Calculated properties

Li2SrTaNbO7 [Cmmm] by PBEsol -> atomic volume 11.7 Å³/atom
cubic SrTiO₃ [Pm3̄m, #221], 2 GPa by PBEsol -> average high-frequency dielectric constant 6.339, polarization-averaged long-wavelength refractive index 2.518, Δn (ne − no) 0.000 [observed: SrTiO3 (Pm-3m) at ambient pressure: electronic permittivity 6.2 (from n squared), refractive index 2.41 (visible light); SrTiO3 (phase not stated) at ambient pressure: size of the birefringence 0.0024 (single crystal, fully 18O-substituted, approximate low-temperature maximum, under 1.40 kV/cm along [110], rotating analyzer)]
CdSe [Fm-3m] by PET-OMat-S (machine-learned potential) -> atomic volume 23.7 Å³/atom [observed: CdSe (P63mc): volume 28.05 Å³/atom (diffraction)]
monoclinic RuNi₃Si₈ [C2/m, #12] by PBEsol -> atomic volume 13.4 Å³/atom
rhombohedral CdSnNAs [R3m, #160] by LAK -> calculated energy band gap 0.00 eV
cubic perovskite CsCaF₃ by PBEsol -> atomic volume 18.2 Å³/atom
monoclinic MoAs₂ [C2/m, #12], +5.4% shear, axes [001] and [010] by revTPSS -> D(E) averaged from about 0.2 eV below to about 0.2 eV above EF 0.333 states/eV per atom
cubic BaZrO₃, initial symmetry R3m by rigid-ion Morse (force field) -> energy difference ΔE with respect to the P63/mmc phase -95.05 meV atom⁻¹
tetragonal CsPbBr₂Cl [P4/mmm, #123], under biaxial strain of +2% in the (110) plane, other dimensions fixed by AM05 -> energy difference ΔE with respect to the unstrained lattice 5.596 meV atom⁻¹, average of the two in-plane principal stresses (tension taken as positive) 1.068 GPa
VNiSi [F-43m] by r2SCAN -> net spin moment 0.33 Bohr magnetons per atom
InGaSb2 [C222], +1.5% shear strain between [010] and [100] by LDA -> D(E) averaged from about 0.4 eV below to about 0.4 eV above EF 0.402 states/eV per atom
TiZrTaV [Pmm2] by PBEsol -> atomic volume 17.2 Å³/atom